DFT results

Formula & Space group & Functional & Result & experiment \\
\hline
HIO3 & P212121 & r²SCAN+D4 & maximum phonon frequency ω$_{max}$ at the Gamma point (no NAC) 3166 1/cm; fraction of the total integrated Raman intensity in the strongest peak 21 % & - \\
Ba$_{3}$SrNb$_{2}$O$_{9}$ & P6$_{3}$/m & r2SCAN & maximum phonon frequency ω$_{max}$ at the Gamma point (no NAC) 807 1/cm; position of the strongest Raman peak between 700 and 1400 cm⁻¹ 807 1/cm; Raman efficiency of the most intense line between 700 and 1400 cm⁻¹ 107.7 10⁻⁹ per cm and steradian; integrated intensity of the strongest Raman peak between 700 and 1400 cm⁻¹ relative to the whole spectrum 19 %; total Raman scattering efficiency in the 700–1400 cm⁻¹ range (excluding LO modes) 107.7 10⁻⁹ per cm and steradian & - \\
BaSrCu$_{4}$V$_{4}$O$_{16}$ & I-42d & r²SCAN+U & maximum phonon frequency ω$_{max}$ at the Gamma point (no NAC) 928 1/cm; strength of the most intense infrared absorption line normalised to the summed strength of all lines 25 %; band strength A of the most intense infrared absorption 5378 km/mol per formula unit; total IR intensity per unit volume 65.40 km/mol per Å³; frequency of the most intense IR-active mode 778 1/cm & - \\
PaCl$_{4}$F & I4/m & r²SCAN+rVV10 & maximum phonon frequency ω$_{max}$ at the Gamma point (no NAC) 356 1/cm; position of the strongest Raman peak between 120 and 400 cm⁻¹ 355 1/cm; Raman efficiency of the most intense line between 120 and 400 cm⁻¹ 480.9 10⁻⁹ per cm and steradian; integrated intensity of the strongest Raman peak between 120 and 400 cm⁻¹ relative to the whole spectrum 36 %; total Raman scattering efficiency in the 120–400 cm⁻¹ range (excluding LO modes) 791.2 10⁻⁹ per cm and steradian & - \\
VTeI & I-4m2 & r2SCAN & maximum phonon frequency ω$_{max}$ at the Gamma point (no NAC) 269 1/cm; strength of the most intense infrared absorption line normalised to the summed strength of all lines 36 %; band strength A of the most intense infrared absorption 23 km/mol per formula unit; total IR intensity per unit volume 0.73 km/mol per Å³; frequency of the most intense IR-active mode 182 1/cm & - \\
Ba$_{5}$Sb$_{3}$ & P6$_{3}$/mcm & r2SCAN & maximum phonon frequency ω$_{max}$ at the Gamma point (no NAC) 120 1/cm; lowest optical phonon frequency -8 1/cm & - \\
paralaurionite (Pb(OH)Cl) & - & r²SCAN+rVV10 & maximum phonon frequency ω$_{max}$ at the Gamma point (no NAC) 3721 1/cm; position of the strongest Raman peak between 120 and 400 cm⁻¹ 138 1/cm; Raman efficiency of the most intense line between 120 and 400 cm⁻¹ 296.4 10⁻⁹ per cm and steradian; integrated intensity of the strongest Raman peak between 120 and 400 cm⁻¹ relative to the whole spectrum 21 %; total Raman scattering efficiency in the 120–400 cm⁻¹ range (excluding LO modes) 455.6 10⁻⁹ per cm and steradian & Pb(OH)Cl (Pnma): highest zone-centre phonon = 3506 cm⁻¹ (Raman microscopy) \\
Sc$_{3}$Zr$_{5}$N$_{8}$ & R-3m & r2SCAN & maximum phonon frequency ω$_{max}$ at the Gamma point (no NAC) 554 1/cm; lowest optical phonon frequency 170 1/cm; RMS phonon frequency 382 1/cm & - \\
Ca14CuHgO16 & Pmmm & r²SCAN+U & maximum phonon frequency ω$_{max}$ at the Gamma point (no NAC) 497 1/cm & - \\
double perovskite La$_{2}$MgZrO$_{6}$ & - & r²SCAN+rVV10 & maximum phonon frequency ω$_{max}$ at the Gamma point (no NAC) 687 1/cm; Raman efficiency of the most intense line between 700 and 1400 cm⁻¹ 0.0 10⁻⁹ per cm and steradian; total Raman scattering efficiency in the 700–1400 cm⁻¹ range (excluding LO modes) 0.0 10⁻⁹ per cm and steradian & - \\
KLiSe & P4/nmm & r2SCAN & maximum phonon frequency ω$_{max}$ at the Gamma point (no NAC) 372 1/cm; Raman efficiency of the most intense line between 700 and 1400 cm⁻¹ 0.0 10⁻⁹ per cm and steradian; total Raman scattering efficiency in the 700–1400 cm⁻¹ range (excluding LO modes) 0.0 10⁻⁹ per cm and steradian & - \\
Ba$_{3}$MoO$_{6}$ & R-3 & r2SCAN & maximum phonon frequency ω$_{max}$ at the Gamma point (no NAC) 732 1/cm; position of the strongest Raman peak between 120 and 400 cm⁻¹ 196 1/cm; Raman efficiency of the most intense line between 120 and 400 cm⁻¹ 147.7 10⁻⁹ per cm and steradian; integrated intensity of the strongest Raman peak between 120 and 400 cm⁻¹ relative to the whole spectrum 14 %; total Raman scattering efficiency in the 120–400 cm⁻¹ range (excluding LO modes) 302.3 10⁻⁹ per cm and steradian & - \\
SmRuC$_{2}$ & Cmcm & r2SCAN & maximum phonon frequency ω$_{max}$ at the Gamma point (no NAC) 1310 1/cm; lowest optical phonon frequency 107 1/cm; RMS phonon frequency 473 1/cm & - \\
TaWN & P4/nmm & r²SCAN+rVV10 & maximum phonon frequency ω$_{max}$ at the Gamma point (no NAC) 615 1/cm & - \\
ErAsTe & Pnma & rev-vdW-DF2 & maximum phonon frequency ω$_{max}$ at the Gamma point (no NAC) 222 1/cm & - \\
TiMoC$_{2}$ & P6$_{3}$/mmc & r2SCAN & maximum phonon frequency ω$_{max}$ at the Gamma point (no NAC) 751 1/cm; lowest optical phonon frequency 146 1/cm; RMS phonon frequency 472 1/cm & - \\